Simulation summary

According to PBE, SnAu2La2As(11-20) [P-6m2] (t_film = 9.4 Å) has a work function Φ of 3.75 eV.
According to PBE, tungsten digermanide(001) [I4/mmm] (t_film = 16.6 Å) has a work function Φ of 4.50 eV.
At the PBEsol level, TiCo(110) [Pm-3m] (t_film = 12.5 Å) shows a work function Φ of 4.18 eV.
According to PBEsol, cubic GaMo4S8(001) (t_film = 4.8 Å) has a work function Φ of 4.80 eV.
According to PBE, GaAuMg2Li4(11-20) [R3m] (t_film = 11.5 Å) has a work function Φ of 3.75 eV.
At the PBEsol level, the (001) surface of α-Sr2CrO4 [I4/mmm] (12.7 Å film) shows a work function Φ of 2.63 eV.
According to PBEsol, ZrHfN2(11-20) [P-6m2] (t_film = 7.9 Å) has a work function Φ of 3.90 eV.
At the PBEsol level, the (110) surface of CsCl-type RhIn [Pm-3m] (9.0 Å film) shows a work function Φ of 4.74 eV.
According to PBEsol, Te substituting for S in a sheet of NbS2 (1 in 24) (remark: doubtful) has a work function Φ of 5.24 eV.
At the PBEsol level, VGaC2(11-20) [P3m1] (t_film = 8.4 Å) shows a work function Φ of 4.18 eV.
According to r²SCAN+rVV10, dicalcium nitride(11-20) [R-3m] (t_film = 8.9 Å) has a work function Φ of 2.36 eV. When Ca2N (R-3m) is measured, the work function is 3.5 eV (photoemission).
According to r2SCAN, SnSrP(100) [P4/nmm] (t_film = 10.8 Å) has a work function Φ of 3.54 eV.
According to r2SCAN, Ni2PdPt(110) [Pmmm] (t_film = 6.5 Å) has a work function Φ of 4.83 eV.
At the PBEsol level, face-centered cubic iridium(110) (t_film = 4.1 Å) shows a work function Φ of 4.89 eV. When it is measured, the work function is 5.42 eV (single crystal, (110) face, recommended value from a review of measurements).
According to WC, the Sb_Ge defect in a sheet of SiGeS2Se2 (25% Sb doping) (remark: doubtful: the k-mesh, or the interpolation on it, may be too coarse) has a work function Φ of 5.36 eV.
According to PBE, D022 vanadium trialuminide(100) (t_film = 7.5 Å) has a work function Φ of 4.46 eV.
According to r2SCAN, NbAlN2(11-20) [R-3m] (t_film = 4.3 Å) has a work function Φ of 3.78 eV.
At the PBE level, the (100) surface of PtHgPb4 [I422] (7.6 Å film) shows a work function Φ of 3.80 eV.
At the PBE+D3 level, the (010) surface of Cu3Al [P21/m] (8.1 Å film) shows a work function Φ of 4.33 eV.
At the PBEsol level, β-molybdenum monoboride(001) [Cmcm] (t_film = 4.6 Å) shows a work function Φ of 4.32 eV.
According to PBE, the (100) surface of CaSn [Cmcm] (9.6 Å film) has a work function Φ of 3.51 eV.
At the PBEsol level, an isolated sheet of SnTaS4 [P2/m] (2L) shows a work function Φ of 5.61 eV.
According to r2SCAN, TiHfSi4(010) [Amm2] (t_film = 3.6 Å) has a work function Φ of 4.67 eV.
According to PBEsol, an isolated sheet of WTaSe4 has a work function Φ of 5.38 eV.
According to PBE, CoMoTa2(110) [Fm-3m] (t_film = 8.9 Å) has a work function Φ of 4.58 eV.
According to PBEsol, a slab model of the (110) surface of PtNi (~12 Å slab cut parallel to {100} of the cubic parent structure, with Cu occupying the outermost Pt sites) has a work function Φ of 4.80 eV.
According to LDA, Cu3Ni2(001) [C2/m] (t_film = 3.9 Å) has a work function Φ of 4.97 eV.
At the r2SCAN level, the F_S defect in a sheet of SnSSe (25% F doping) (remark: doubtful) shows a work function Φ of 5.08 eV.
According to AM05, CuAl2(110) [Pmmm] (t_film = 8.7 Å) has a work function Φ of 4.11 eV.
At the r2SCAN level, the (110) surface of CoPtAgAl [F-43m] (8.6 Å film) (remark: doubtful) shows a work function Φ of 4.65 eV.
At the PBE level, ε-InAu3(100) (t_film = 7.1 Å) shows a work function Φ of 4.86 eV.
According to optB88-vdW, the (110) surface of FeNiS4 [P2/m] (5.4 Å film) (remark: doubtful) has a work function Φ of 4.89 eV.